crystal, symmetry, observed, method, remark, result
UB4, P4/mbm, formation enthalpy = -245.6 kJ/mol (298 K), r²SCAN, -, formation energy -0.56 eV/atom
In(OH)3, R-3, -, rev-vdW-DF2, -, lattice parameter a 11.349 angstrom; c-axis lattice parameter 6.874 angstrom
YB6, Pm-3m, Young's modulus = 383 GPa, revTPSS, -, aggregate shear modulus 82.1 GPa; Young's modulus (isotropic average) 213 GPa; Poisson coefficient ν in the isotropic approximation 0.299; stiffness matrix element C11 473 GPa; stiffness matrix element C12 28.7 GPa; stiffness matrix element C13 28.7 GPa
Tl2Cu2SnS4, Ibam, -, revPBE+D3, D3 may have made this false, formation energy -0.32 eV/atom
Cu3Mg(OH)6Cl2, P-3m1, -, HSE06+D3, -, computed bandgap 3.82 eV
D88 Zr5Si3, -, "a = 7.89, c = 5.55 Å", revTPSS, -, lattice parameter a 7.954 angstrom; c-axis lattice parameter 5.530 angstrom
Ca3Al2Si3O12, Ia-3d, "C44 = 105 GPa (295 K, Brillouin scattering)", r2SCAN+rVV10, -, stiffness matrix element C33 333 GPa; stiffness matrix element C44 105 GPa; stiffness matrix element C66 105 GPa
BaNd2CuO5, P4/mbm, -, B3LYP, -, formation energy -2.83 eV/atom